DFT results

| compound | symmetry | experiment | functional | average volume per atom [Å3/atom] |
|---|---|---|---|---|
| monoclinic YBiNb2O8 | C2, #5 | - | r2SCAN+rVV10 | 12.6 |
| monoclinic Ba3In2I8 | C2, #5 | - | r2SCAN+rVV10 | 42.9 |
| triclinic Tl2Te3(PF6)2 | P1, #1 | - | r2SCAN+rVV10 | 19.1 |
| Ba3AgO4F | C2/m | - | r2SCAN+rVV10 | 18.8 |
| monoclinic LiSbO2 | C2/c, #15 | - | DFT-r2SCAN | 14.0 |
| monoclinic BiAuBr6 | C2/c, #15 | BiAuBr6 (P-1): volume = 31.30 Å³/atom (diffraction) | r2SCAN+D4 | 34.6 |
| rhombohedral LiBiTe2 | R-3m, #166 | - | DFT-r2SCAN | 29.9 |
| tetragonal Li2MgPt4Zn | P4/mmm, #123 | - | DFT-r2SCAN | 14.0 |
| tetragonal Mg2MnSbN | P4/mmm, #123 | - | DFT-r2SCAN | 16.1 |
| rhombohedral Li2Cd2In | R-3m, #166 | - | DFT-r2SCAN | 19.4 |
| rhombohedral RbCdScTe3 | R-3m, #166 | - | DFT-r2SCAN | 34.9 |
| monoclinic Li3BN2 | C2/m, #12 | Li3BN2 (P42/mnm): volume = 9.45 Å³/atom (diffraction) | DFT (LDA) | 8.7 |